Calculated properties

monoclinic HfZrSe2S4 [Pm] by r2SCAN+rVV10 => calculated band gap 0.63 eV
cubic intermetallic LiCaCd2 [Fm-3m] by DFT (PBEsol) => volume 23.0 Å³ per atom
BaCuSi [P63/mmc] by DFT (r2SCAN) => density 5.04 g/cm³, energy above competing phases 70 meV/atom, cohesive energy 3.84 eV/atom, states at Fermi level 0.66 per eV per atom
orthorhombic TlIn2Cl3 (thallium indium chloride) [Cmcm] by vdW-DF-cx => calculated band gap 1.35 eV
tetragonal YbAgSb2 (ytterbium silver antimonide) [P4/nmm] by r2SCAN+rVV10 => volume 23.9 Å³ per atom
Ti36Al20N21 [P3m1] by DFT (r2SCAN) => ratio of the middle to the lowest plasma frequency 12.7
corundum-type Mg4Ta2O9 [P-3c1] by hybrid DFT (HSE06) => calculated band gap 5.98 eV
monoclinic gallium(III) sulfide by r2SCAN+rVV10 => lowest optical vibration 73 cm⁻¹, highest vibration at Γ, with the longitudinal shift 434 cm⁻¹, total width of the hyperbolic ranges 131 cm⁻¹
hexagonal indium monotelluride (InTe) [P63/mmc], start: r²SCAN by G₀W₀@r2SCAN => least direct gap by G0W0 from r2SCAN 1.15 eV, excess of the least direct gap over the band gap by G0W0 from r2SCAN 0.00 eV [expt.: InTe (P63/mmc): band gap = 2.1 eV (film, 1 layer, scanning tunnelling spectroscopy)]
orthorhombic KCuThSe3 (potassium copper thorium selenide) [Cmcm] by r2SCAN, of the electrons alone => refractive index 2.389
hexagonal intermetallic Li2PdPt [P-6m2] by optB86b-vdW => energy of formation -0.50 eV per atom
rhombohedral ordered PtAs1.5P0.5 [R-3] by DFT (r2SCAN) => energy of formation -0.61 eV per atom